DFT results

monoclinic Na2BiFeO4 (space group P2/m) by CAM-B3LYP -> calculated band gap 4.80 eV
trigonal TaRuAgO6 (space group P312) by HSE -> calculated band gap 0.00 eV
trigonal Zr3Pt2NiGe3 (space group P3m1), +1% biaxial strain in the (11-20) plane by DSH+SOC -> calculated band gap 0.77 eV
orthorhombic CdZn2STe2 (space group C222), -1% biaxial strain in the (001) plane by LDA -> calculated band gap 0.00 eV
orthorhombic YTaBi2O8 (space group Imm2) by r²SCAN -> calculated band gap 0.75 eV
orthorhombic ordered Mg0.75Cd0.25O (space group Pmmm) by HSE -> calculated band gap 3.42 eV
monoclinic ZrTa2VS8 (space group P2/m) by HSE03 -> calculated band gap 0.00 eV
chalcopyrite silver aluminium sulfide, at 1 GPa by HSE12 -> calculated band gap 3.61 eV; vs experiment: AgAlS2 (I-42d) at ambient pressure: band gap = 3.13 eV (single crystal, room-temperature gap)
tetragonal Sc2VPO8 (space group I-4m2), at 6 GPa by HSE -> calculated band gap 4.58 eV; vs experiment: ScV0.5P0.5O4 (alloy, I41/amd) at ambient pressure: band gap = 3.46 eV (295 K, diffuse reflectance)
orthorhombic Ag2SiS2Se (space group Imm2) by HSE -> calculated band gap 1.37 eV
monoclinic InGa3P2As2 (space group Cm) by HSE06@PBE -> calculated band gap 1.43 eV
Ga2SeS (space group P-3m1) by GW (G₀W₀@PBE) -> calculated band gap 2.19 eV